First-principles data

We ran rVV10 on W2VSnS8 [Cm] and found that its a is 24.88 Å, its unit-cell parameter b is 3.306 Å and its lattice parameter c is 5.969 Å.
We ran r2SCAN+SOC on FrCrSe2 [R3m] and found that its magnetic moment per atom is 0.8 Bohr magnetons per atom.
When the (001) surface of KAuI4 [P21/c] (20.3 Å film) is calculated with HISS, the calculated electronic band gap is 1.5 eV.
We ran r2SCANh on Pb8Mg2Te5SSe4 [Amm2] and found that its calculated electronic band gap is 1.0 eV.
We ran DD-r2SCANH on a S substitutional on O (site 3 of 3) in Lu2Si2O7 (lutetium pyrosilicate) [C2/m] (on 1 of 28 sublattice sites) and found that its calculated largest spacing between adjacent energy levels near the Fermi level is 6.985 eV and its calculated highest occupied to lowest unoccupied eigenvalue gap is 6.985 eV. In the lab, undoped Lu2Si2O7 (C2/m) shows an optical gap of 7.15 eV (10 K, exciton peak in synchrotron VUV luminescence excitation).
When the (11-20) surface of K4CdBi2 [R-3m] (t_film = 6.1 Å) is calculated with N12-SX, the calculated electronic band gap is 1.0 eV.
We ran r²SCAN on the (100) surface of Ta2Co [I4/mcm] (t_film = 12.1 Å) and found that its γ_surf is 3.2 J m⁻².
When the (10-10) surface of Ca3MnGa3Ge2 [P-62m] (t_film = 6.0 Å) is calculated with PBEsol, the electronic density of states near the Fermi level (within about 0.2 eV) is 0.768 states/eV per atom, the spin polarization near the Fermi level is 6.20 % and the maximum local spin moment is 3.410 Bohr magnetons.